Simulation summary

According to r2SCAN, Ca2Rh3Ni [R-3m] (+2% uniaxial strain along [1-100]) has an average volume per atom of 17 A^3/atom.
At the PBEsol level, LiCuS [P63/mmc] shows an average volume per atom of 14 A^3/atom.
Experiment gives unstrained Li3NbO4 (C2/m) a volume of 9.39 Å³/atom (20 K, diffraction). At the r2SCAN level, lithium orthoniobate [I4/mmm] (+1.5% biaxial strain in the (110) plane) shows an average volume per atom of 9 A^3/atom.
At the TM level, WRh5 [P-62m] shows an average volume per atom of 14 A^3/atom.
According to HSE06, AgCa2GaTe4 [I-42m] has an average volume per atom of 38 A^3/atom.
At the LDA level, WMoPt4 [P4/mmm] (+0.8% uniaxial strain along [001]) shows an average volume per atom of 15 A^3/atom.
According to rigid-ion Morse (force field), TiSnO4 [I-4m2] (+3% biaxial strain in the (001) plane) has an average volume per atom of 13 A^3/atom.
At the HSE06 level, Ba2TiSnO6 [Fm-3m] (at 3 GPa) shows an average volume per atom of 13 A^3/atom.
At the GAM level, IrPdCuAl [F-43m] (+0.5% uniaxial strain along [110]) shows an average volume per atom of 14 A^3/atom.
According to PBEsol, Ba3Tl2O5Se [P4/mmm] has an average volume per atom of 20 A^3/atom.
At the PBEsol level, NbRu2RhAl2 [P2/m] shows an average volume per atom of 14 A^3/atom.
According to PBEsol, AgAu2Cu2 [C2/m] has an average volume per atom of 15 A^3/atom.
According to r2SCAN, FrCsIn2S4 [C2] has an average volume per atom of 36 A^3/atom.
According to PET-MAD-S 1.6 (machine-learned potential), InGa3AsSb3 [Cm] has an average volume per atom of 24 A^3/atom.
At the r2SCAN+D3(BJ) level, In4Se5S [Cm] (+1.2% uniaxial strain along [010]) shows an average volume per atom of 26 A^3/atom.
When LaFeO3 (Pnma) is measured, the volume is 12.11 Å³/atom (diffraction). At the PBEsol level, cubic lanthanum ferrite [Pm-3m] (remark: doubtful) shows an average volume per atom of 11 A^3/atom.